Calculated properties

compound  symmetry  system  theory  remark  volume [Å³/atom]  experiment
Ba4BiO6  R-3c  -  PBEsol  -  18.6  -
β-caesium lead bromide  -  -  PET-MAD-S 1.6 (machine-learned potential)  -  40.7  CsPbBr3 (Pnma): volume = 39.66 Å³/atom (293 K, diffraction)
Cu4Ru3Ta3  P3m1  -  MACE-MPA-0 (machine-learned potential)  -  14.6  -
33R-SiC  R3m  at 4 GPa  r2SCAN  -  10.1  SiC (P3m1) at ambient pressure: volume = 10.34 Å³/atom (diffraction)
As2O2Te  I4/mmm  -  PBEsol  -  15.5  -
Fe7Ga  I4/mmm  -  HSE06  doubtful  12.6  -
Ga3GeNa4  Pmm2  -  SevenNet-0 (machine-learned potential)  -  27.4  -
AgBaO4Sb  P-42c  -  LAK  -  23.7  -
In5Te6  C2/m  -  PBEsol  -  29.9  -
Br2GeLa2  R-3m  -  HSE06+D3  -  33.9  -
Au3In2Ni4  C2/m  -  r2SCAN  -  14.8  -
Al5Cu3  C2/m  -  PBEsol  -  14.0  -